BaTe3 [P-421m], +1.2% uniaxial strain along [100]; PBEsol; cell volume per atom 33.5 Å³ per atom
Hf2CN [C2/m], C2/m configuration; PBE; a 16.62 Å; unit-cell edge length b 3.203 Å; unit-cell edge length c 5.513 Å; volumetric mass density 13.00 g cm⁻³; mean NN distance 2.294 Å; lattice parameter β (conventional cell) 90.02 degrees
CoTi [Pm-3m]; PBEsol; electronic density of states near the Fermi level (within about 0.2 eV) 1.146 states/eV per atom; mean Fermi speed 3.211 10⁵ m/s; spin polarization P close to the Fermi level 9.78 %; largest atomic spin magnetic moment 0.727 μ_B
Sr2ZrNbO6 [P4/mmm], at 4.5 GPa; PBE; cell volume per atom 13.6 Å³ per atom
Zn2La [Imma]; PBEsol; cell volume per atom 21.1 Å³ per atom; vs lab value: volume = 23.00 Å³/atom (diffraction)
NiCrSe2 [P-3m1]; PBEsol; total magnetic moment per atom 0.57 μ_B/atom
Cu2Cr2C [P4/mmm]; PET-OMat-S (machine-learned potential) (remark: not the ground state; without LO-TO splitting); top zone-centre optical mode 625 cm⁻¹
Bi4As [I4/mmm]; AM05; electronic density of states near the Fermi level (within about 0.2 eV) 0.631 states/eV per atom
ordered K0.5Na0.5AlTe2 [I422]; rev-vdW-DF2; Hill shear modulus 13.96 GPa; E_Hill 34.95 GPa; elastic constant C11 33.83 GPa; elastic constant C12 18.62 GPa; elastic constant C13 10.34 GPa
cubic perovskite yttrium orthoaluminate; SCAN; computed min. direct gap 4.028 eV
NaBiSeTe [R3m]; PET-MAD-S 1.6 (machine-learned potential); enthalpy of formation -0.75 eV per atom
V5Ta2TiC4 [P3m1]; PBE; electronic density of states near the Fermi level (within about 0.4 eV) 0.631 states/eV per atom
Ni3Co2RuSi3 [Amm2]; SevenNet-l3i5 (machine-learned potential) (remark: doubtful: it relaxed to a cell whose proportions differ from the given one's by over 8%); compression modulus 212 GPa
ordered Sr0.5Ca0.5CoO2 [I4/mmm]; rigid-ion Morse (force field) (remark: doubtful: it relaxed to a cell whose proportions differ from the given one's by over 8%); cell volume per atom 13.1 Å³ per atom
PbSi5N8 [R-3m]; r²SCAN; computed min. direct gap 1.526 eV
lead(II) oxide, free-standing 2D crystal; r²SCAN; computed electronic band gap 2.94 eV
ReMoTe4 [P-3m1]; rev-vdW-DF2 (remark: doubtful); electronic density of states near the Fermi level (within about 0.4 eV) 0.510 states/eV per atom; spin polarization P close to the Fermi level 11.25 %
anduoite (ruthenium diarsenide); PBE; Hill shear modulus 105.8 GPa; E_Hill 257.3 GPa; Poisson's ratio (Hill) 0.216; polycrystalline P-wave velocity 6.019 km s⁻¹; transverse sound velocity v_t of the polycrystalline aggregate 3.623 km s⁻¹
eta-Hf3N2 [R-3m], (0001) in-plane biaxial strain of +1%; PBEsol; computed electronic band gap 0.00 eV
Al4Ir3 [C2/m]; PBE (remark: doubtful: it includes the strain energy of another functional's geometry); enthalpy of formation -0.46 eV per atom
Zn4S2SeTe [Pmm2]; Stillinger-Weber (force field) (remark: without LO-TO splitting); top zone-centre optical mode 443 cm⁻¹
CsCl-type RuHf; LDA (remark: without LO-TO splitting); top zone-centre optical mode 173 cm⁻¹
PbCs2O3 [Cmc21]; PBEsol; cell volume per atom 22.2 Å³ per atom
Cs2Se3 [Cmc21]; PBEsol; a 7.742 Å; unit-cell edge length b 11.56 Å; unit-cell edge length c 8.037 Å; volumetric mass density 4.641 g cm⁻³; mean NN distance 2.851 Å; vs lab value: a = 8.015, b = 11.406, c = 8.282 Å (diffraction, on the paper's own axes)